First-principles data

| formula | symmetry | method | volume [Å³/atom] | measured |
|---|---|---|---|---|
| barium zinc germanide (Ba2Zn2Ge3) | C2/m | r2SCAN | 26.9 | - |
| Mg2TaN3 | Cmc21 | HSE06 | 13.2 | - |
| AgPRb2S4 | P-1 | HSE06+D3 | 25.7 | - |
| GeHgK2Te4 | I-42m | HSE06 | 34.5 | - |
| rubidium silver hafnium telluride (RbAgHfTe3) | P21/m | HSE06 | 33.2 | volume = 31.51 Å³/atom (diffraction) |
| D022 Ga3Hf | - | r2SCAN | 16.8 | volume = 17.01 Å³/atom (diffraction) |
| magnesium cadmium zinc telluride (MgCdZn2Te4) | I-42m | HSEsol | 30.6 | - |
| FOTi | Pmn21 | rev-vdW-DF2 | 11.6 | - |
| Ca2La2MgO12Ti3 | P-1 | r2SCAN+rVV10 | 11.7 | - |
| lithium nickel oxide (LiNiO2) | C2/m | r2SCAN | 8.3 | - |
| hafnium niobium nitride (Hf4NbN4) | I4/m | r2SCAN | 12.6 | - |
| thorium cobalt antimonide (Th5CoSb3) | P63/mcm | r2SCAN+rVV10 | 27.6 | - |
| calcium silver tin sulfide (CaAg2SnS4) | I-42m | r2SCAN+rVV10 | 25.1 | - |
| LiGaSe2 | Pna21 | r2SCAN+rVV10 | 23.1 | volume = 22.98 Å³/atom (diffraction) |
| lithium tin phosphide (LiSnP) | P63mc | r2SCAN | 24.2 | - |
| As3Ba3OTa | Pnma | r2SCAN | 32.2 | - |